Calculated properties

Compound	Space group	System	Method	Volume [Å³ per atom]	expt.
ZrN	P-62m	+2.4% biaxial strain in the (0001) plane	DFT (LDA)	13.1	unstrained ZrN (Fm-3m): volume = 11.99 Å³/atom (diffraction)